DFT results

Crystal; Symmetry; System; Theory; Computed band gap [eV]; experiment
RbLaF4; R-3m; -; DFT (PBE); 6.38; -
Cu2MnSn; Cmcm; -; optB88-vdW; 0.00; -
AuSe2NbO7; Cmcm; keeping the AgSe2NbO7 lattice; HSE06 hybrid DFT; 1.88; -
Sb2Te3; -; two-dimensional (2D) nanosheet, uniaxial ΔL/L0 = +2% along the in-plane direction orthogonal to a shortest lattice vector; HSE06@PBE; 1.13; -
cubic perovskite PbSnO3; -; -; GW (G₀W₀@PBE); 2.74; PbSnO3 (Fd-3m): band gap = 2.8 eV (powder, UV-vis diffuse reflectance)
NaZnHCl2; Pmmm; under 15 GPa; HSE06@PBE; 3.45; -
Ga3AlN4; Pm; -; revTPSS; 2.09; Al0.25Ga0.75N (alloy, amorphous): optical gap = 4.1 eV (film, from transmission cutoff near 300 nm, UV-visible transmission)
zinc-blende CdS; F-43m; -; HSE06 hybrid DFT; 2.03; band gap = 2.4 eV (sphalerite)
PbSi2N4; Cc; on the lattice of GeSi2N4; HSE06@PBE; 2.99; -
NbW2MoS8; Pmm2; (010) plane strained biaxially by +1%; PBE+D3(BJ); 0.00; -
SnSi2CGe2; Cm; +3.38% shear deformation between [001] and [010]; DFT-LDA; 0.00; -
ordered In0.5Al0.5P; P-4m2; -; GW (G₀W₀@PBE); 2.27; In0.5Al0.5P (alloy, F-43m): smallest direct gap = 2.69 eV (film, 5 K)
ScIn2GaO6; R3; -; DFT-LDA; 2.51; -
Cs2LiInCl6; P4/mmm; (001) plane strained biaxially by -1.6%; HSE06@PBE; 2.20; -
rock-salt BaSe; -; under 1 GPa; HSE06@PBE; 2.66; BaSe (Fm-3m) at ambient pressure: band gap = 3.7 eV
1T-SnSe2; P-3m1; -; r²SCANh; 1.09; band gap = 1.02 eV
h-WO3; P6/mmm; under 3 GPa; HSE06 hybrid DFT; 1.73; WO3 (P6/mmm): band gap = 2.81 eV (nanostructure, UV-vis diffuse reflectance)
AuBiO2; P3m1; -; HSE06@PBE; 2.02; -
Sc2GaN3; P4/mmm; on the lattice of Sc2AlN3; HSEsol; 1.11; -
Nb5Co11; P4mm; -; DFT (PBEsol); 0.00; -
ordered Ge1.5Si1.5N4; Pm; under 4 GPa; DFT (PBEsol); 3.42; -
cooperite (PtS); -; -; PW91; 0.40; band gap = 0.64 eV (thermal gap)
Al4P3As; Pm; -; HSE06@PBE; 2.14; -
Ga2Al2N2AsP; P2; under biaxial strain of +1.5% in the (001) plane, other dimensions fixed; r2SCAN meta-GGA; 0.00; -
CsKHfF6; P3m1; (0001) plane strained biaxially by -1.2%; DFT (PBEsol); 7.33; -
Fe2IrNi5; I4/mmm; under 8 GPa; optB88-vdW; 0.00; -
zinc-blende CdSe; -; (111) plane strained biaxially by -0.75%; GW (G₀W₀@PBE); 1.26; unstrained CdSe (zincblende, F-43m): band gap = 1.67 eV
rutile-type SiO2; -; ε_[110] = +2.4%, uniaxial; HSE06@PBE; 6.93; unstrained SiO2 (P42/mnm): optical gap = 8.75 eV (single crystal, 290 K, optical absorption threshold)
ordered Hf0.5Zr0.5TiMoN3; Pm; (001) plane strained biaxially by +1%; r2SCAN meta-GGA; 0.00; -
ZrSnS4; -; two-dimensional (2D) nanosheet; HSE06 hybrid DFT; 1.14; -
beta-GaN; -; -; GW (G₀W₀@PBE); 2.43; band gap = 3.23 eV (zincblende, 298 K)
ordered Al0.8Ga0.2P0.8Sb0.2; Cm; (001) plane strained biaxially by -4.5%; HSE06@PBE; 0.67; -